First-principles data

TaNb2N3 (space group Cm) (-2.4% biaxial strain in the (001) plane) was studied in DFT (r2SCAN), where its maximum first-shell Nb–neighbour separation r_max equals 2.279 Å and its εzz (z normal to the (001) plane) equals 1.479 %. Within AM05, ordered Sn0.25Ge0.25Si0.5O2 (space group Pmmm, #47) (under uniaxial strain of +1.5% in the [010] direction) is found to have a calculated smallest direct gap of 2.169 eV. Within GFN1-xTB (tight binding), zinc-blende Si0.5Ge0.5 is found to have an average volume per atom of 23.1 Å³/atom. Within DFT (r2SCAN), La3Si2 (space group P4/mbm, #127) is found to have an a of 7.937 Å, a lattice parameter c of 4.483 Å, a density of 5.562 g cm⁻³ and an average nearest-neighbour interatomic distance of 2.908 Å. In the lab, it shows a = 7.87, c = 4.5 Å and a density of 5.633 g/cm³ (X-ray). Within PET-MAD-S 1.6 (machine-learned potential), Y2PICl2 (space group Pmmm, #47) (remark: without LO-TO splitting) is found to have an ω_max(Γ) of 248 cm⁻¹. ordered Hf0.5Zr0.5SSe (space group Pm, #6) (under uniaxial strain of +2.4% in the [010] direction) was studied in PBE+D3(BJ), where its a equals 5.879 Å, its unit cell dimension b equals 3.766 Å, its lattice parameter c equals 6.323 Å, its density equals 5.835 g cm⁻³, its average nearest-neighbour interatomic distance equals 2.582 Å and its minimum distance from Zr to its nearest neighbors equals 2.551 Å. SrTl (space group Pm-3m) was studied in DFT (PBEsol) (remark: without LO-TO splitting), where its ω_max(Γ) equals 92 cm⁻¹. Pb2ZnSeTe2 (space group P3m1, #156) was studied in revTPSS, where its calculated smallest direct gap equals 1.028 eV. Within rev-vdW-DF2, fluorite-type PtGa2 (space group Fm-3m) is found to have an average volume per atom of 18.0 Å³/atom. As measured, it has a volume of 17.21 Å³/atom (diffraction). ZrSiC2 (space group R3m, #160) was studied in PET-MAD-S 1.6 (machine-learned potential), where its average volume per atom equals 13.4 Å³/atom. Ti5Mn2C3 (space group R-3m, #166) was studied in DFT (PBE), where its E_form equals -0.45 eV atom⁻¹. Bi4Sb2Te9 (space group C2/m) was studied in PBE+D3(BJ), where its a equals 22.60 Å, its unit cell dimension b equals 4.346 Å, its lattice parameter c equals 11.25 Å, its density equals 7.479 g cm⁻³, its average nearest-neighbour interatomic distance equals 3.065 Å and its interaxial angle β in the conventional cell equals 116.5 degrees.